r2SCAN meta-GGA predicts that Ti$_5$FeSb$_6$(01-16) in P-3m1 has an E$_{vac}$ − E$_F$ of 4.19 eV.
PBEsol+U+V (U and V by linear response) gives FeV(BO$_3$)$_2$ in R-3 (element: V) a highest PBEsol+U+V on-site magnetic moment of 4.02 μB.
r2SCAN meta-GGA gives InMoN$_2$ in C2/m a mean atomic volume of 15.9 Å^3/atom.
r2SCAN meta-GGA predicts that SrNb$_2$O$_5$ in R3m has a theoretical band gap of 0.00 eV.
r2SCAN meta-GGA predicts that K$_2$Na$_2$CdSbAs in R3m has a theoretical band gap of 0.85 eV.
r2SCAN meta-GGA predicts that Bi$_6$IrO$_{12}$ in P-1 has a shear modulus of 28 GPa and a Young's modulus (Y) of 68 GPa.
r²SCAN+U predicts that RuVO4 in I41md has a mean atomic volume of 10.2 Å^3/atom.
r2SCAN meta-GGA gives Fe$_3$CoAl$_6$ in P4/mmm a formation enthalpy of -0.28 eV per atom.
r2SCAN meta-GGA predicts that SrCdS$_2$ in P6$_3$mc has a mean atomic volume of 27.1 Å^3/atom.
a learned potential, on a structure that the potential relaxed and DFT didn't gives MgTa$_2$Mn$_6$ in I4$_1$/amd a MLIP-relaxed volume (no DFT relaxation) of 13.51 Å^3/atom, a MLFF formation energy E$_{form}$ of the MLFF-optimised structure without DFT re-optimisation of -0.014 eV per atom and a MLP-predicted formation energy with respect to competing phases for a structure relaxed by the MLP only, without DFT of 94 meV/atom.
r2SCAN meta-GGA predicts that Mg3VO4 in P2/c has a shear modulus of 127 GPa and a Young's modulus (Y) of 305 GPa.
r2SCAN meta-GGA predicts that ScHf$_2$O$_6$ in P-62m has a mean atomic volume of 9.7 Å^3/atom.
r2SCAN meta-GGA gives Li$_4$O(O$_2$) in P6$_3$mc a theoretical smallest direct band-gap energy E$_g$,dir of 3.22 eV.
r²SCAN+rVV10 gives ZnGa(CN$_2$)N in P3m1 a net magnetization of 0.00 μB/atom.
r²SCAN+U predicts that LaNiInRuO$_6$ in R3 has a maximum on-site magnetic moment of 1.66 μB, a magnetic polarization J of 0.00 T and an energy advantage of parallel spin alignment over the best alternative arrangement of -38 meV per magnetic atom.
r2SCAN meta-GGA gives Zr$_2$GeN$_4$ in Pnma a crystal density of 5.78 g/cm^3, an energy above the convex hull of competing phases of 44 meV/atom and an atomization energy per atom of 6.13 eV per atom.
the relaxation of a second structure type (r²SCAN+rVV10) predicts that SrHgS$_2$ in R-3m has a DFT band gap change on transformation to the chalcopyrite structure of -1.22 eV and a relative volume change on going to the chalcopyrite phase of -22.4 %.
GW (G₀W₀@r²SCAN) gives HgZnO2 in R-3m a theoretical band gap of 2.27 eV.
HSE06 hybrid DFT predicts that YCuTeS in Pnma has a theoretical smallest direct band-gap energy E$_g$,dir of 1.69 eV and a theoretical energy gap including spin-orbit interaction of 1.57 eV.
r²SCAN+U gives Ca$_3$ZnCoO$_6$ in C2/c (remark: the magnetic order is undecided) a net magnetization of 0.27 μB/atom.
r2SCAN meta-GGA gives PbSi$_6$ in R-3m a formation enthalpy of 0.16 eV per atom.
r²SCAN+rVV10 gives YBiIrSe$_5$ in P2$_1$/m a theoretical band gap of 0.27 eV.
PBEsol+DMFT at 600 K with a fixed double counting, paramagnetic gives Sr$_2$La$_3$Ti$_2$V$_2$N$_{10}$ in I4/mmm (double counting: fixed, bands: pbesol, kelvin: 600) a paramagnetic DMFT band gap of 0.0 eV, a DMFT mass enhancement of 1.10, a Sommerfeld coefficient γ per formula unit from DMFT of 4.8 mJ/(mol K²), a maximum persistent local magnetic moment along one axis in the paramagnetic state (DMFT) of 0.09 μB and a maximum instantaneous local moment along a single axis (DMFT) of 1.61 μB.
r2SCAN meta-GGA predicts that TiIr$_2$O$_6$ in Pbcn has a net magnetization of 0.00 μB/atom.
r²SCAN+U predicts that the (010) surface of Mg4NiMn3O8 in C2/m has a surface energy per unit area of 2.24 J/m^2.
r2SCAN meta-GGA predicts that Ta$_3$WCoNi$_3$B$_4$ in Pm has a formation enthalpy of -0.60 eV per atom.
r²SCAN+U gives HfV$_2$O$_5$ in Cmcm a maximum on-site magnetic moment of 1.50 μB, a magnetic polarization J of 0.00 T and an energy advantage of parallel spin alignment over the best alternative arrangement of -11 meV per magnetic atom.
r²SCAN+U gives Sr$_3$VO$_5$ in Imma (remark: the magnetic order is undecided) a net magnetization of 0.11 μB/atom.
r2SCAN meta-GGA gives MnGe in P213 a maximum on-site magnetic moment of 3.19 μB, a magnetic polarization J of 0.00 T, an abs(P(E$_F$)) of 0.00 % and an energy advantage of parallel spin alignment over the best alternative arrangement of -18.9 meV per magnetic atom. When MnGe (P213) is measured, the ordered moment is 1.81 μB (for Mn, in a model of a helix of constant moment, at 1.8 K, by neutron diffraction, on a powder) and the saturation moment per atom is 1 μB (cubic B20 (FeSi type), ceramic, high-field magnetisation).
r2SCAN meta-GGA predicts that ScRuMoO$_6$ in C2 (remark: the magnetic order is undecided) has a net magnetization of 0.00 μB/atom.
r2SCAN meta-GGA predicts that WCuSi$_2$ in P2$_1$/m has a formation enthalpy of 0.07 eV per atom.
r2SCAN meta-GGA predicts that Ti3Mn3GeSi2 in P-6 has a crystal density of 5.54 g/cm^3, an energy above the convex hull of competing phases of 0 meV/atom, an atomization energy per atom of 4.75 eV per atom and a N(E$_F$) of 0.45 per eV per atom.